DFT results

Q: What does DFT-LDA give for ZrMo2CN2 (space group I4/mmm)?
A: The calculated band gap is 0.00 eV.

Task: estimate the AM05 result for KSe8 (space group I4/mmm).
Answer: calculated band gap 0.00 eV

Task: estimate the HSE06 hybrid DFT result for AgAuCaSiGe (space group C222_1).
Answer: calculated band gap 0.00 eV

Task: estimate the HSE06 hybrid DFT result for Al2CaP2 (space group R-3m) (using the CaAl2As2 cell parameters).
Answer: calculated band gap 0.87 eV

Q: What does HISS give for BaCoAsO6 (space group P312)?
A: The calculated band gap is 2.99 eV.

Q: What does B1WC give for ZnBeSe2 (space group P-4m2) (uniaxial strain ∥ [001]: +2%)?
A: The calculated band gap is 3.28 eV.

Q: What does r2SCAN meta-GGA give for AlWTaTi (space group P4mm)?
A: The calculated band gap is 0.00 eV.

Q: What does DFT (PBEsol) give for ordered CaZnS1.25Se0.75 (space group P3m1)?
A: The calculated band gap is 1.28 eV.

Task: estimate the DFT (PBEsol) result for Zn3Cd4S5Te2 (space group R3m) (-0.5% equibiaxial strain in (0001)).
Answer: calculated band gap 0.00 eV

Q: What does DFT (PBEsol) give for cubic Laves phase Cr2Nb (+1.5% equibiaxial strain in (001))?
A: The calculated band gap is 0.00 eV.

Q: What does HSE06 hybrid DFT give for AlIn3N2PAs (space group Cm)?
A: The calculated band gap is 0.00 eV.

Task: estimate the LAK result for BaLaZn2Ge2 (space group P-3m1).
Answer: calculated band gap 0.00 eV

Task: estimate the HSE06 hybrid DFT result for hexagonal GeSb4Te7 (uniaxial strain ∥ [1-100]: +1.6%).
Answer: calculated band gap 0.45 eV
In experiments on GeSb4Te7 (amorphous), the optical gap is 0.5 eV (film, optical transmission).

Q: What does DD-RSH-CAM give for rhombohedral ZnIn2S4 (space group R3m) (+1% biaxial strain in the (0001) plane)?
A: The calculated band gap is 1.51 eV.
In the lab, unstrained ZnIn2S4 (R3m) shows a band gap of 2.99 eV (single crystal, 91 K, optical absorption).

Q: What does PBEsol+SOC give for TiHf2S3Se3 (space group R3) (remark: doubtful: the gap is so narrow that the bands may be crossed or inverted)?
A: The calculated band gap is 0.05 eV.

Task: estimate the DSH result for BeCaF4 (space group I4_1/a).
Answer: calculated band gap 14.39 eV